How well do first-principles methods describe Cs3NbSe4 (Pnma)?

Volume
- measured: 39.27 Å³/atom (293 K, diffraction)
- calculated, r2SCAN+rVV10: 38.78 Å³/atom
- calculated, hybrid DFT (HSE06): 41.16 Å³/atom